DFT results

compound, space group, case, theory, remark, result, lab value
AsSbSTe2, -, "neutral S vacancy in a sheet, under +1.5% of biaxial strain in its plane, 35-atom cell", HSE06@PBE, -, computed largest gap near E_F 0.632 eV; computed electronic gap between occupied and empty levels 0.318 eV, -
ordered Hf0.25Zr0.5Ti0.25O2, I-4, "neutral V_{Zr} center (4-fold site), 24 atoms per supercell", PBEsol, -, computed largest gap near E_F 2.838 eV; computed electronic gap between occupied and empty levels 0.000 eV, -
ordered Mg0.25Zn0.75O, P3m1, "F_{O} center (site 1 of 4), on 1 of 16 sublattice sites", r²SCAN, -, computed largest gap near E_F 1.407 eV; computed electronic gap between occupied and empty levels 0.000 eV, "Mg0.25Zn0.75O (alloy, P63mc): band gap 3.83 eV (film, optical absorption)"
ordered In0.2Al0.8P0.4As0.6, R3m, -, HSE06@PBE, -, computed largest gap near E_F 1.413 eV; computed electronic gap between occupied and empty levels 1.413 eV, -
TiSn3S7Se, -, "neutral Se_{S} center (site 3 of 5) in a sheet, 36 atoms per supercell", HSE03, -, computed largest gap near E_F 1.109 eV; computed electronic gap between occupied and empty levels 1.109 eV, -
ordered CdS0.5Se0.5, P3m1, -, PW91, -, computed largest gap near E_F 0.780 eV; computed electronic gap between occupied and empty levels 0.780 eV, -
ordered Cd0.5Hg0.5S, R3m, "Al_{Cd} center, on 1 of 7 sublattice sites", LDA, -, computed largest gap near E_F 0.307 eV; computed electronic gap between occupied and empty levels 0.000 eV, -
2H-tungsten(IV) selenide, P63/mmc, "neutral Se_{i} center, 24 atoms per supercell", HSE06@PBE, -, computed largest gap near E_F 0.904 eV; computed electronic gap between occupied and empty levels 0.904 eV, WSe2 (P63/mmc): band gap 1.2 eV (n-type)
ordered ZnS0.25Se0.25Te0.5, Cm, "neutral O_{i} center, 32 atoms per supercell", HSE06@PBE, -, computed largest gap near E_F 1.783 eV; computed electronic gap between occupied and empty levels 1.783 eV, -
ordered W0.75Mo0.25O3, Amm2, "Cl_{O} center (site 4 of 5), on 1 of 24 sublattice sites", PBE, -, computed largest gap near E_F 0.440 eV; computed electronic gap between occupied and empty levels 0.000 eV, -
Ba2AlTaO6, P4/mmm, "Cd substituting for Al, 1 in 4", HSE06, doubtful, computed largest gap near E_F 1.686 eV; computed electronic gap between occupied and empty levels 0.599 eV; total magnetic moment per cell 1 μ_B; highest spin magnetic moment among all atomic sites 0.212 μ_B, -
zinc-blende GaP, F-43m, -, MS2, -, computed largest gap near E_F 1.898 eV; computed electronic gap between occupied and empty levels 1.898 eV, "band gap 2.25 eV (zincblende, indirect)"
ordered Sn0.25Ge0.25Si0.5O2, Cmmm, -, PBE, -, computed largest gap near E_F 2.164 eV; computed electronic gap between occupied and empty levels 2.164 eV, -
RbLuS2, R-3m, "neutral S_{i} center, 28 atoms per supercell", r²SCAN, -, computed largest gap near E_F 2.734 eV; computed electronic gap between occupied and empty levels 2.734 eV, "RbLuS2 (R-3m): band gap 4.0 eV (doped, band edge in photoluminescence excitation)"
chalcopyrite-type zinc germanium diphosphide, -, "neutral V_{Zn} center, 40 atoms per supercell", PBEsol, -, computed largest gap near E_F 1.038 eV; computed electronic gap between occupied and empty levels 0.000 eV, "undoped ZnGeP2 (chalcopyrite, I-42d): band gap 2.2 eV (0 K, direct)"
tripotassium phosphide (K3P), P63/mmc, -, PBEsol, -, computed largest gap near E_F 0.357 eV; computed electronic gap between occupied and empty levels 0.357 eV, -
MgZn2O3, P31m, -, HSEsol, -, computed largest gap near E_F 3.136 eV; computed electronic gap between occupied and empty levels 3.136 eV, "MgZn2O3 (alloy, P63mc): band gap 3.99 eV (film, optical transmission)"
ordered Ga0.625Al0.375Se0.75S0.25, P3m1, -, PBE+D3(BJ), -, computed largest gap near E_F 1.027 eV; computed electronic gap between occupied and empty levels 1.027 eV, -
ordered W0.75Mo0.25S2, P-6m2, "neutral V_{S} center (site 3 of 4), 48 atoms per supercell", PBEsol, -, computed largest gap near E_F 0.350 eV; computed electronic gap between occupied and empty levels 0.350 eV, "W0.75Mo0.25S2 (alloy, P63/mmc): band gap 2.27 eV (1 layer, 300 K, scanning tunnelling spectroscopy)"
gamma-CuBr, F-43m, "I substituting for Br, 1 in 16", LAK, -, computed largest gap near E_F 1.220 eV; computed electronic gap between occupied and empty levels 1.220 eV, undoped CuBr (F-43m): band gap 3.08 eV (direct)
SnSSe, -, "As substituting for Se in a sheet, 14.3% As", PBEsol, -, computed largest gap near E_F 0.574 eV; computed electronic gap between occupied and empty levels 0.000 eV, -
CdCl2, -, sheet, PBE, -, computed largest gap near E_F 4.077 eV; computed electronic gap between occupied and empty levels 4.077 eV, -
Al2Ga2SiO8, C2/m, "Ge_{Ga} center, on 1 of 4 sublattice sites", PBE, -, computed largest gap near E_F 2.357 eV; computed electronic gap between occupied and empty levels 0.000 eV, -
MgCd2S2Se, Cm, "neutral Mg_{i} center, -2.4% biaxial epitaxial strain on (11-20) (ordered-phase indexing), 24-atom simulation cell", PBE+D3, -, computed largest gap near E_F 0.862 eV; computed electronic gap between occupied and empty levels 0.862 eV, -